Ag6CdGe in P4/mmm was studied in DFT (PBEsol), where its bulk modulus equals 109 GPa.

Within optB86b-vdW, monoclinic CrPt5 in Pm, monoclinic is found to have a density of states within about 0.4 eV of the Fermi level of 1.270 states/eV per atom and a largest spin moment on one atom of 2.501 μB.

Within DFT (r2SCAN), tetragonal O4VY in I41/amd, tetragonal (-1% (100) biaxial strain) is found to have an energy relative to the unstrained cell of 3.186 meV/atom and a mean in-plane stress, positive in tension of -3.571 GPa.

ZnBr2 in P-3m1 was studied in rev-vdW-DF2, where its computed smallest direct gap equals 3.117 eV.

CuPN2 in I-42d was studied in DFT (LDA), where its volume equals 9.3 Å³ per atom.

orthorhombic Al2O6PbZr in Amm2, orthorhombic was studied in hybrid DFT (HSE06), where its volume equals 11.2 Å³ per atom.

orthorhombic Co6TaTi5 in Cmmm, orthorhombic (pressure: 20 GPa) was studied in PBEsol+DMFT, where its largest lasting moment of a d shell in the paramagnet equals 0.252 μB, its largest instantaneous moment of a d shell equals 1.632 μB and its mass enhancement of the quasiparticles equals 1.339.

orthorhombic CdHgMgTe3 in C2221, orthorhombic was studied in WC, where its computed smallest direct gap equals 0.565 eV.

Within MACE-MPA-0 (machine-learned potential), Bi2O3 in P31c (-1.2% biaxial strain in the (0001) plane) is found to have a volume of 16.7 Å³ per atom. In the lab, unstrained Bi2O3 (P-421c) shows a volume of 16.88 Å³/atom (diffraction).

Within DFT (PBEsol), trigonal CTi2 in P-3m1, trigonal is found to have a formation energy of -0.67 eV per atom.

hexagonal BCFe2 in P-6m2, hexagonal was studied in SevenNet-l3i5 (machine-learned potential), where its bulk modulus equals 344 GPa.

trigonal CuIn9Ni5 in P31m, trigonal was studied in DFT (r2SCAN), where its computed band gap equals 0.00 eV.

Within HSEsol, Sc2InS in R-3m is found to have an elastic constant C13 of 67.31 GPa, an elastic constant C33 of 151.5 GPa, an elastic constant C44 of 65.66 GPa, a Poisson's ratio (Hill average) of 0.252, a longitudinal speed of sound in a polycrystal of 5.673 km/s and a transverse speed of sound in a polycrystal of 3.265 km/s.

Within SevenNet-l3i5 (machine-learned potential), monoclinic Cd3SSn2Te4 in C2/m, monoclinic (remark: without LO-TO splitting) is found to have a highest zone-center phonon frequency of 179 cm⁻¹.

tetragonal AuMn2Ni2 in P4/mbm, tetragonal was studied in DFT (PBEsol), where its computed band gap equals 0.00 eV.

Within OFR2, orthorhombic Ag2CaGa4Y in Amm2, orthorhombic (-1.5% [100] uniaxial strain) is found to have a density of states within about 0.2 eV of the Fermi level of 0.314 states/eV per atom.